Computed values

orthorhombic KHg$_2$ (Imma), (110) facet, thickness t = 4.5 Å by revPBE => vacuum work function 1.3 eV
Sc3InN4 (P4/mmm), (110) surface, 11.4 Å film by HSE06+D3(BJ)-ATM => calculated E$_g$^dir 1.945 eV
hexagonal WPb$_2$ (P6$_2$22), (0001) facet, thickness t = 10.2 Å by GGA-PBE => average distance from each atom to its closest neighbor 2.871 Å, film thickness measured between the outermost atomic centers 8.175 Å, minimum atomic pair distance r$_{min}$ 2.724 Å
TaNbP2 (Pc) by GGA-PBE => density 8.748 g/cc, average distance from each atom to its closest neighbor 2.536 Å, cell length a 4.727 Å, cell parameter along the b axis 4.729 Å, c-axis lattice parameter 6.174 Å, lattice parameter β (conventional cell) 112.5 °
bcc iron (Im$\bar{3}$m), (111) facet, thickness t = 7.2 Å by GGA-PBEsol => surface energy per unit area 3.2 J/m² [experiment: Fe (Im-3m): mean surface energy = 2 J/m² (rounded value)]
orthorhombic Ti$_2$Pt$_2$AlAs (Pmn2$_1$), Al$_{\mathrm{Ti}}^{0}$ (next to 2 Al, 3 As, 6 Pt and 4 Ti), supercell of 24 atoms by GGA-PBEsol (remark: doubtful: the average over energy may be far from the value at the Fermi level itself, and can even change the other way) => near-Fermi-level density of states (DOS, window half-width ≈ 0.4 eV) 0.576 states/eV per atom
SnSSe (Cm) by GGA-PBE => cell length a 13.10 Å, cell parameter along the b axis 7.638 Å, c-axis lattice parameter 7.632 Å, lattice parameter β (conventional cell) 124.3 °
rhombohedral ordered In$_{0.5}$Ga$_{0.5}$Se (R3m), H$_{\mathrm{i}}^{0}$, 28 atoms per supercell, pure elements as reference by PBE+D4 (remark: doubtful: it includes the strain energy of another functional's geometry) => energy of formation 1.4 eV
trigonal Cs$_2$PtC$_2$ (P$\bar{3}$m1), (11$\bar{2}$0) facet, thickness t = 5.6 Å by GGA-PBEsol => conduction band minimum below the vacuum level 0.6 eV
calcite-type cadmium carbonate by LDA (remark: doubtful: it includes the strain energy of another functional's geometry) => formation energy -1.6 eV atom⁻¹ [experiment: formation enthalpy = -178.2 kcal/mol (298 K)]
orthorhombic Ti$_2$HfCN$_2$ (Immm), Bi$_{\mathrm{Ti}}$, with 10% bismuth and -0.8% equibiaxial strain parallel to (100) in the ordered crystal's frame by GGA-PBE => near-Fermi-level density of states (DOS, window half-width ≈ 0.4 eV) 0.300 states/eV per atom
hexagonal tungsten disilicide (P6$_2$22), (0001) facet, thickness t = 4.4 Å by r²SCAN => vacuum work function 4.4 eV [experiment: WSi2 (I4/mmm): work function = 4.7 eV (approximate mid-value of reported values)]
monoclinic Li$_2$ZnSi$_3$ (Cm), Al$_{\mathrm{Si}}$ (next to 6 Li, 1 Si and 3 Zn), substitution level 1/12 by optB88-vdW => near-Fermi-level density of states (DOS, window half-width ≈ 0.4 eV) 0.191 states/eV per atom
cubic NaBaGa$_3$P$_4$ (P$\bar{4}$3m) by GGA-PBEsol => calculated band-gap energy 0.0 eV
Ni2InSb (Pmn21), (100) surface, 3.8 Å film by GGA-PBE => vacuum work function 4.1 eV
orthorhombic Sc$_2$SnO$_5$ (Cmcm), (001) facet, thickness t = 10.4 Å by LDA => calculated E$_g$^dir 3.419 eV
BaSrHgAs2 (P3m1) by GGA-PBE (remark: doubtful) => near-Fermi-level density of states (DOS, window half-width ≈ 0.2 eV) 0.099 states/eV per atom
MoRuN2 (Pnnm), (100) surface, 7.4 Å film by GGA-PBE => vacuum work function 4.7 eV
orthorhombic Y$_2$O$_3$ (yttrium oxide) (Pccn), (010) facet, thickness t = 18.2 Å by GGA-PBEsol => IP 3.9 eV
cubic CsRbScInF$_6$ (F$\bar{4}$3m) by LDA (remark: doubtful: it includes the strain energy of another functional's geometry) => enthalpy of mixing ΔH$_{mix}$ from the Fm$\bar{3}$m end members Cs$_2$ScInF$_6$ and Rb$_2$ScInF$_6$ 0.976 meV/atom
orthorhombic Fe$_2$Ni (Immm), Fe$_{\mathrm{Ni}}^{0}$, Fe-rich case, periodic cell with 27 atoms by PET-OMat-S (machine-learned potential) => energy of formation 0.4 eV
rhombohedral Li$_2$GeTeO$_6$ (R3) by rSCAN => calculated band-gap energy 3.8 eV [experiment: band gap = 4.65 eV (powder, diffuse reflectance)]
monoclinic Si$_5$C (C2/m) by RPBE => near-Fermi-level density of states (DOS, window half-width ≈ 0.4 eV) 0.093 states/eV per atom
YSc3B8 (P6/mmm), N substituting for B (site 1 of 2), 1 in 16 by LAK (remark: doubtful: it includes the strain energy of another functional's geometry) => ΔE$_{sub}$ 1.0 eV